DFT results

DFT (PBEsol) run on monoclinic PtPdB (No. 10), 2/2 superlattice finished: V/N = 13 Å^3/atom
DFT (PBEsol) run on orthorhombic Pt₅IrW₂ (No. 38) finished: V/N = 15 Å^3/atom
PET-MAD-S 1.6 (machine-learned potential) run on tetragonal Pd₂Zr₂Hf₂AgMg (No. 99), 1/1 superlattice finished: V/N = 20 Å^3/atom
MACE-MPA-0 (machine-learned potential) run on tetragonal AlNi₂ (No. 140) finished: V/N = 12 Å^3/atom
PET-MAD-S 1.6 (machine-learned potential) run on orthorhombic Cr₄WMo (No. 51), 2/2 superlattice finished: V/N = 13 Å^3/atom
DFT (PBEsol) run on tetragonal Bi₂Cd₂SrBaH₂ (No. 99), 1/1 superlattice finished: V/N = 24 Å^3/atom
DFT (PBEsol) run on hexagonal AmI₃ (No. 176) finished: V/N = 36 Å^3/atom
EAM (force field) run on monoclinic TiZrNi₂ (No. 6), 1/1 superlattice (remark: doubtful: it relaxed to a cell whose proportions differ from the given one's by over 8%) finished: V/N = 15 Å^3/atom
DFT (PBEsol) run on tetragonal NiCo₃ (No. 123) finished: V/N = 10 Å^3/atom
DFT (PBEsol) run on MgHfZrPd (P4mm) finished: V/N = 19 Å^3/atom
DFT (PBEsol) run on orthorhombic GaAu₂ (No. 62) finished: V/N = 17 Å^3/atom; vs measured: GaAu2 (Cmc21): volume 16.81 Å³/atom (diffraction)
PET-MAD-S 1.6 (machine-learned potential) run on cubic Os₄YLa (No. 216), 1/1 superlattice finished: V/N = 19 Å^3/atom
PET-OMat-S (machine-learned potential) run on CoNiPt2 (Pmmm), 2 + 2 superlattice finished: V/N = 13 Å^3/atom
SOGGA11 run on tetragonal GaCo₃Sc₄ (No. 123) finished: V/N = 17 Å^3/atom
PET-OMat-S (machine-learned potential) run on tetragonal Al₂PdNiTc₂Ti₂ (No. 115), 1/1 superlattice finished: V/N = 14 Å^3/atom
DFT (r2SCAN) run on Ti3Zn (Pm-3m) finished: V/N = 16 Å^3/atom
DFT (r2SCAN) run on tetragonal Al₈Fe₂CoMn (No. 123), 1/1 superlattice (remark: doubtful) finished: V/N = 13 Å^3/atom
MACE-MPA-0 (machine-learned potential) run on Co8NiPd (Pmmm), 1 + 1 superlattice finished: V/N = 11 Å^3/atom
DFT (r2SCAN) run on tetragonal Al₂Zn₂Y (No. 129) finished: V/N = 18 Å^3/atom
r2SCAN+D3(BJ) run on 1T-SnSeS, 1/1 superlattice finished: V/N = 25 Å^3/atom
BEEF-vdW run on tetragonal Zn₃Au (No. 139) finished: V/N = 16 Å^3/atom; vs measured: Zn3Au (Pm-3n): volume 15.43 Å³/atom (diffraction)
DFT (PBEsol) run on CuAgAs2S2 (P21/c), 2 + 2 superlattice finished: V/N = 21 Å^3/atom
DFT (r2SCAN) run on tetragonal Ga₂Ni₂IrRuLi₂ (No. 115), 2/2 superlattice finished: V/N = 12 Å^3/atom
r2SCAN+D3(BJ) run on orthorhombic Pt₃Pd₃Nb₂ (No. 59), 2/2 superlattice finished: V/N = 15 Å^3/atom
hybrid DFT (HSE06) run on cubic GaCuAgSc (No. 216) finished: V/N = 16 Å^3/atom
hybrid DFT (HSE06) run on monoclinic B₄SbAsP₂ (No. 6), 2/2 superlattice finished: V/N = 13 Å^3/atom
MACE-MPA-0 (machine-learned potential) run on rhombohedral Ga₂CdZnO₅ (No. 160), 2/2 superlattice finished: V/N = 12 Å^3/atom
DFT (PBEsol) run on orthorhombic Pb₂CaSe₃ (No. 71) finished: V/N = 28 Å^3/atom
rev-vdW-DF2 run on Sn2SeS (Pm), 3 + 3 superlattice finished: V/N = 26 Å^3/atom
DFT (PBEsol) run on tetragonal HfSb₂ (No. 129) finished: V/N = 24 Å^3/atom; vs measured: HfSb2 (Pnnm): volume 24.00 Å³/atom (diffraction)
DFT (r2SCAN) run on trigonal BeMgCa₂Sb₂H₂ (No. 156), 3/3 superlattice finished: V/N = 20 Å^3/atom
rVV10 run on CdI2-type PtO₂ finished: V/N = 12 Å^3/atom